Simulation summary

Calculations on S2 Se2 Sn5 Te1 (space group R3m, No. 160) (-1.2% equibiaxial strain in (10-10)) with PET-OMat-S (machine-learned potential) yield a strain energy of -0.814 meV/atom and a mean biaxial stress (tension positive) of -0.241 GPa. With WC, we obtain for Hf2InC MAX phase (space group P63/mmc) (at 16 GPa) a density of states N(E) averaged over approximately E_F ± 0.2 eV of 0.245 states/eV per atom. With SevenNet-0 (machine-learned potential), we obtain for K1 Rb1 Te1 (space group P4/nmm, No. 129) a second-order elastic constant C44 of 7.31 GPa, a Voigt-Reuss-Hill Poisson ratio ν_VRH of 0.281, a polycrystalline P-wave velocity of 2.556 km/s, a polycrystalline shear wave velocity of 1.411 km/s and a Debye characteristic temperature from elastic data of 130.8 K. Calculations on Hf1 N2 Zn1 (space group R-3m, No. 166) with rSCAN (remark: doubtful: it includes the strain energy of another functional's geometry) yield a ΔE (vs. P3m1 phase) of 100.4 meV/atom. With LAK, we obtain for Ba1 In2 S2 Se2 (space group Cccm, No. 66) a calculated minimum direct band gap of 2.820 eV. Calculations on Al2 Ir1 Pt1 (space group Cmme, No. 67) (cell parameters taken from IrCuAl2) with r²SCAN yield a dimensionless electron–phonon coupling λ_el-ph of 0.355 and an electron MFP at 300 K of 7.924 nm. Calculations on CaTe (space group F-43m) (at 1.5 GPa) with r²SCAN yield a static dielectric constant of 5.9. With r²SCAN, we obtain for Ca1 Sb1 Sr1 (space group I4/mmm, No. 139) a reciprocal of the direction-averaged inverse hole effective mass of 1.497 m_0. Calculations on Ga1 In3 N3 Sb1 (space group Pmm2, No. 25) with MACE-MPA-0 (machine-learned potential) yield a ΔE_f of 0.09 eV atom⁻¹. Calculations on Ni1 Rh5 (space group P4/mmm, No. 123) (under uniaxial strain of +1% in the [001] direction) with r²SCAN yield a mean atomic volume of 13.2 Å^3/atom. With HISS+SOC, we obtain for Al2Ga2P3As (space group P3m1) a calculated VBM–CBM gap of 2.41 eV. Calculations on Co2 Fe1 Ga2 In2 (space group Fmmm, No. 69) with PBEsol+SOC yield a calculated VBM–CBM gap of 0.00 eV. With HSE, we obtain for AlBF4 (space group I-42m) (remark: doubtful: two programs disagree under PBEsol) a c-axis lattice parameter of 6.965 Å and an average nearest-neighbor distance at the 8-coordinate Al site of 2.823 Å. With GGA-PBEsol, we obtain for Mg1 Pb2 S1 Se2 (space group P-3m1, No. 164) a ΔE_f of -0.76 eV atom⁻¹. With r²SCAN, we obtain for Pd4InGaAl4 (space group C2/m) (at 6 GPa) a lattice parameter a of 12.62 Å, a length of lattice vector b of 4.242 Å, a c-axis lattice parameter of 7.390 Å, a ρ of 7.430 g/cm³, an average distance from each atom to its closest neighbor of 2.485 Å and a shortest bond length from Al to its first coordination sphere of 2.455 Å. Calculations on BaAl2O4 (space group P6322) (+1.5% uniaxial strain along [0001]) with HSE yield a lattice parameter a of 5.192 Å, a c-axis lattice parameter of 9.021 Å, a ρ of 4.026 g/cm³, an average distance from each atom to its closest neighbor of 1.918 Å, a shortest bond length from O to its first coordination sphere of 1.751 Å and a longest O–X distance (X = first-shell neighbor) of 1.756 Å. When unstrained BaAl2O4 (P63) is measured, the density is 3.99 g/cm³. When unstrained BaAl2O4 (P6322) is measured, a = 5.227, c = 8.802 Å (diffraction).